| Compound | Space group | Case | Method | Remark | Result | experiment |
|---|---|---|---|---|---|---|
| ordered NiGa0.5Al0.5 | P4/mmm | - | PET-MAD-S 1.6 (machine-learned potential) | - | atomic volume 11.8 Å^3/atom | - |
| PbBa3O | Pm-3m | with the lattice vectors of Sr3PbO | PBEsol | - | polycrystalline shear wave velocity 2.248 km s⁻¹; elastic Debye temperature θ_D 249.2 K | - |
| alpha-MoNa2O4 | - | (111) in-plane biaxial strain of +1.5%, no out-of-plane cell relaxation | GLLB-SC | - | calculated smallest direct gap 6.679 eV | unstrained MoNa2O4 (Fd-3m): optical gap 4.57 eV (absorption edge from [F(R)hv]^2 plot, UV-Vis diffuse reflectance) |
| Fe2O3 | R-3c | - | PBEsol | doubtful: the run may have ended in a false, metastable or unconverged electronic or spin state | density of states within about 0.2 eV of the Fermi energy 0.800 states/eV per atom; spin polarization ratio near the Fermi energy -97.96 %; largest local spin magnetic moment μ_spin 0.933 μB | ordered moment 5 μB (α, corundum, for Fe) |
| ordered VMoGe1.5Si2.5 | Amm2 | - | r²SCAN | - | density of states within about 0.4 eV of the Fermi energy 0.338 states/eV per atom | - |
| ordered AlP0.5Sb0.5 | R3m | (0001)-plane biaxial strain: +0.8% | PBE | - | elastic strain energy 1.347 meV per atom; average in-plane stress (σ_xx + σ_yy)/2 (tensile > 0) 1.048 GPa | - |
| WVS2Se2 | P-6m2 | with the lattice vectors of TaWS2Se2 | PBE+D3(BJ) | - | density of states within about 0.2 eV of the Fermi energy 0.400 states/eV per atom; spin polarization ratio near the Fermi energy -50.92 %; largest local spin magnetic moment μ_spin 0.727 μB | - |
| HfNBr | - | isolated sheet, isotropic in-plane strain of +1% | PET-OMat-S+D3(BJ) (machine-learned potential) | - | lowest ω_opt(Γ) (< 0 if imaginary) 47.51 1/cm | - |
| A-type Lu2O3 | P-3m1 | - | PBEsol | - | orientationally averaged effective hole mass (harmonic average) 0.842 m_e | - |
| GaAuTe2 | R-3m | - | PET-OMat-S (machine-learned potential) | - | polycrystalline shear modulus in the Voigt-Reuss-Hill approximation 24.82 GPa; Hill-averaged Young's modulus 64.83 GPa; elastic constant C11 87.75 GPa; elastic constant C12 35.76 GPa; elastic constant C13 44.10 GPa; elastic constant C33 77.08 GPa | - |
| ordered KAg4Te1.5Se1.5 | Pmm2 | - | MACE-MPA-0 (machine-learned potential) | - | formation enthalpy -0.33 eV atom⁻¹ | - |
| SiC | P-6m2 | +1.2% biaxial strain in the (0001) plane | rev-vdW-DF2 | - | conduction-band effective mass 0.37 m_e | unstrained SiC (α, wurtzite, P63mc): electron mass 0.6 m_e |
| SnMnLi2S4 | I-42m | - | LDA | - | largest local spin magnetic moment μ_spin 4.135 μB | - |
| Hg2AsF | R-3m | pressure: 10 GPa | PBEsol | - | calculated band gap 0.00 eV | - |
| ZnCu6Ge | P-6m2 | under uniaxial strain of -1% in the [0001] direction | PBEsol | - | calculated band gap 0.00 eV | - |
| ordered AlP0.2Sb0.8 | R3m | - | PBE+D3 | doubtful: the gap is so narrow that the bands may be inverted | conduction-band effective mass 0.13 m_e | - |
| HfSSe | P-3m1 | P-3m1 site ordering, fraction of unlike pairs = 38% | r2SCAN+D3(BJ) | - | atomic volume 23.6 Å^3/atom | - |
| GaBSb2 | R3m | - | PET-MAD-S 1.6 (machine-learned potential) | - | atomic volume 23.1 Å^3/atom | - |
| TiLaO2S | P4/mmm | - | MACE-MPA-0 (machine-learned potential) | without LO-TO splitting | maximum zone-center phonon frequency (no LO-TO splitting) 380 1/cm | - |
| VHfO4 | I-4m2 | (001)-plane biaxial strain: -3% | PBE | - | density of states within about 0.2 eV of the Fermi energy 0.582 states/eV per atom; spin polarization ratio near the Fermi energy 99.06 %; largest local spin magnetic moment μ_spin 1.031 μB; average in-plane stress (σ_xx + σ_yy)/2 (tensile > 0) -7.976 GPa | - |
| PtTi3Si4 | Pm | (001)-plane biaxial strain: +1% | PBEsol | - | density of states within about 0.2 eV of the Fermi energy 0.656 states/eV per atom; elastic strain energy 1.624 meV per atom; average in-plane stress (σ_xx + σ_yy)/2 (tensile > 0) 1.826 GPa | - |
| CaTiO2Te | P4/mmm | - | HSE06 | - | calculated band gap 1.64 eV | - |
| wurtz-stannite SnCdLi2S4 | - | - | LDA | - | calculated band gap 1.84 eV | band gap 3.26 eV (orthorhombic) |
| beta-Si3N4 | P63/m | (11-20)-plane biaxial strain: +1.5% | PBEsol | - | lowest ω_opt(Γ) (< 0 if imaginary) 170.8 1/cm; average high-frequency dielectric constant 4.343; direction-averaged n(0) 2.084 | unstrained Si3N4 (P63/m): electronic permittivity 4; unstrained Si3N4 (β, P63/m): refractive index 2.05 (at 589 nm, least principal value) |